GeSi9 (space group Cm), -1% uniaxial strain parallel to [010] by PBEsol → average volume per atom 20 Å³ per atom
In2AlP2Sb (space group P3m1) by revPBE+D3(BJ) → average volume per atom 26 Å³ per atom
ScInN2 (space group Cm), -2.4% uniaxial strain along [100] by PET-OMAD-S (machine-learned potential) → average volume per atom 12 Å³ per atom
ZrAl (space group P4/mmm) by PBEsol → average volume per atom 19 Å³ per atom
CsRbCr2F10 (space group P21) by PBE+U → average volume per atom 18 Å³ per atom
Zr4Co7Ge6 (space group Im-3m), -3% uniaxial strain along [001] by PBE → average volume per atom 14 Å³ per atom
Ga7P4As2Sb (space group Cm) by PBE+D3(BJ) → average volume per atom 22 Å³ per atom
rhombohedral Bi by PET-OMat-S (machine-learned potential) → average volume per atom 37 Å³ per atom; vs experiment: volume = 35.38 Å³/atom (diffraction)
K4AsF (space group R-3m) by PBEsol → average volume per atom 30 Å³ per atom
Al2TeSe (space group P63mc) by PET-OMAD-S+D3(BJ) (machine-learned potential) → average volume per atom 26 Å³ per atom
VAu4 (space group I4/m), -1.2% biaxial strain in the (110) plane by LDA → average volume per atom 16 Å³ per atom
NaCaAsO4 (space group Pnma), (001)-plane biaxial strain: +4.5% by PET-OMat-S (machine-learned potential) → average volume per atom 16 Å³ per atom; vs experiment: unstrained NaCaAsO4 (Pnma): volume = 14.32 Å³/atom (173 K, diffraction)
Li3Cr3VO8 (space group C2/m) by PBE+U → average volume per atom 10 Å³ per atom
TiZrO4 (space group R-3m) by PBEsol → average volume per atom 10 Å³ per atom
MoSnO4 (space group Pmn21) by CHGNet 0.3.0 (machine-learned potential) → average volume per atom 12 Å³ per atom
TaNbAsP (space group Imm2), (100)-plane biaxial strain: -2.4% by PET-MAD-S 1.6 (machine-learned potential) → average volume per atom 16 Å³ per atom